{"formula": "rhombohedral CGaTa₂", "sg": "R3m", "xc": "HSE06 hybrid DFT", "density of states within about 0.2 eV of the Fermi energy [states/eV per atom]": 0.292, "Fermi velocity averaged over the Fermi surface [10⁵ m/s]": 6.562}
{"formula": "triclinic ClIRb", "sg": "P1̄", "xc": "DFT-LDA", "remark": "doubtful", "computed VBM–CBM gap [eV]": 1.7}
{"formula": "GaAlTeS", "sg": "P3m1", "case": "-1.6% biaxial strain in the (0001) plane", "xc": "PET-OMAD-S+D3(BJ) (machine-learned potential)", "cell volume per atom [Å³/atom]": 23}
{"formula": "AlGa3S4F4", "sg": "P3m1", "xc": "rVV10", "cell volume per atom [Å³/atom]": 20}
{"formula": "rhombohedral bismuth(III) sulfide (Bi₂S₃)", "sg": "R3̄c", "xc": "DFT (PBEsol)", "cell volume per atom [Å³/atom]": 27, "experimental value": "Bi2S3 (Pnma): volume 25.36 Å³/atom (diffraction)"}
{"formula": "fluorite-type barium bromide", "xc": "r2SCAN+D3(BJ)", "cell volume per atom [Å³/atom]": 38, "experimental value": "BaBr2 (Pnma): volume 33.90 Å³/atom (diffraction)"}
{"formula": "trigonal Al₂InP₂Sb", "sg": "P3m1", "xc": "DFT (PBEsol)", "remark": "without LO-TO splitting", "ω_max(Γ) [1/cm]": 403}
{"formula": "orthorhombic CaNi₂P₂", "sg": "Fmmm", "case": "cell parameters taken from SmNi₂P₂", "xc": "PBEsol+SOC", "density of states within about 0.4 eV of the Fermi energy [states/eV per atom]": 0.516}
{"formula": "Ge7C", "sg": "Pmm2", "xc": "HSE06 hybrid DFT", "remark": "without LO-TO splitting", "ω_max(Γ) [1/cm]": 615}
{"formula": "CsClF2", "sg": "R-3m", "xc": "DFT-LDA", "conduction-band effective mass [m0]": 1.47}
{"formula": "tetragonal rutile stannic oxide", "case": "(100) plane strained biaxially by +0.75%", "xc": "vdW-DF-C09", "computed VBM–CBM gap [eV]": 0.3, "experimental value": "unstrained SnO2 (P42/mnm): band gap 3.6 eV (300 K, optical)"}
{"formula": "monoclinic ordered Ge₀.₁₂₅Si₀.₈₇₅", "sg": "Cm", "case": "(001) plane strained biaxially by -0.8%", "xc": "PET-OMAD-S (machine-learned potential)", "min. optical phonon freq. at Γ (imag. as negative) [1/cm]": 83.57}